First-principles data

[v2-sregTM] CaRuC (P4/nmm), at 4.5 GPa: DOS within ~0.2 eV of EF = 0.503 states/eV per atom
[LDA] molybdenum pentafluoride (C2/m): largest atomic spin magnetic moment = 0.728 μ_B
[LDA] Eu₂STe (P4/mmm): magnetic moment per atom = 3.46 Bohr magnetons per atom
[HSE] scheelite-type scandium vanadate: computed VBM–CBM gap = 4.08 eV [measured: ScVO4 (I41/amd): optical gap 3.49 eV (77 K, lowest band of the luminescence excitation spectrum)]
[GGA-PBEsol] CuAgPtNiAl4 (Pmmm): DOS within ~0.2 eV of EF = 0.222 states/eV per atom, polycrystalline shear modulus in the Voigt-Reuss-Hill approximation = 55.76 GPa, isotropic Young's modulus in the Voigt–Reuss–Hill (VRH) scheme = 149.5 GPa, VRH Poisson's ratio = 0.340, polycrystalline longitudinal sound velocity = 5.317 km s⁻¹, transverse sound velocity vt of the polycrystalline aggregate = 2.617 km s⁻¹
[MACE-MPA-0 (machine-learned potential)] CuPd2In2 (P-3m1): mean atomic volume = 18.9 Å³/atom
[r²SCAN] MgSn₂Sb₂ (R3̄m): formation energy from the elements = -0.11 eV atom⁻¹
[CAM-B3LYP] SrAuP (P63/mmc): computed VBM–CBM gap = 2.30 eV
[EAM (force field)] Ta₅Pd (P4/mmm): polycrystalline shear modulus in the Voigt-Reuss-Hill approximation = 61.54 GPa, isotropic Young's modulus in the Voigt–Reuss–Hill (VRH) scheme = 166.6 GPa, elastic stiffness c11 = 242.3 GPa, elastic stiffness c12 = 161.6 GPa, elastic stiffness c13 = 163.4 GPa, elastic stiffness c33 = 240.9 GPa
[HSE] germanium diselenide (I4̄2d), (110) biaxial strain, ε = -1.5%: strain perpendicular to the (110) plane = 1.485 %
[SevenNet-0 (machine-learned potential)] AuIn₂Bi (R3m) (remark: without LO-TO splitting): top zone-centre optical mode = 103 1/cm
[GGA-PBEsol] Cr2Co8In5Ga (I4/mmm): formation energy from the elements = 0.08 eV atom⁻¹
[r²SCAN] Rb₂KAs (P6₃/mmc), (0001) biaxial strain, ε = +1%: mean atomic volume = 41.4 Å³/atom
[r²SCAN] HfTaNb (P3m1): lowest q = 0 optical phonon frequency ν_opt (minus sign if imaginary) = 96.85 1/cm
[optB88-vdW] Pt7NiGe4 (C2/m): DOS within ~0.4 eV of EF = 0.351 states/eV per atom
[HSE] Ta₃MoN₂ (P3m1): bulk modulus B0 = 294 GPa